At the r2SCAN level, HgIn2Se4 [I-4] shows a lattice constant a of 5.946 Å and a lattice constant c of 11.650 Å. As measured, it has a = 5.764, c = 11.8 Å (diffraction). At the PBE level, γ-CuBr [F-43m] shows a lattice constant a of 5.722 Å. Experiment gives it a = 5.691 Å (zincblende). At the SCAN level, CsCuZrS₃ [Cmcm, #63] shows a lattice constant a of 3.780 Å, a lattice constant b of 15.486 Å and a lattice constant c of 9.831 Å. Experimentally, it has a = 3.781 Å (single crystal, 293 K, single-crystal X-ray diffraction, on the paper's own axes). According to revPBE+D3, hcp lutetium has a lattice constant a of 3.453 Å and a lattice constant c of 5.376 Å. Measurements on Lu (P63/mmc) find a = 3.505, c = 5.549 Å. According to AM05, alpha-titanium has a lattice constant a of 2.902 Å and a lattice constant c of 4.594 Å. When it is measured, a = 2.95, c = 4.67 Å (hcp). At the r2SCAN0 level, cristobalite-type BPO4 [I-4] shows a lattice constant a of 4.338 Å and a lattice constant c of 6.632 Å. In experiments on it, a = 4.334 Å (high-cristobalite type). At the MS2 level, Cs₂Ag₂TiS₄ [P4₂/mcm, #132] shows a lattice constant a of 6.030 Å and a lattice constant c of 13.802 Å. Experimentally, it has a = 6.024, c = 13.566 Å (153 K, X-ray diffraction). At the optB86b-vdW level, tungsten hexachloride [R-3, #148] shows a lattice constant a of 6.063 Å and a lattice constant c of 16.663 Å. Experimentally, WCl6 (R-3) has a = 6.088, c = 16.68 Å (α).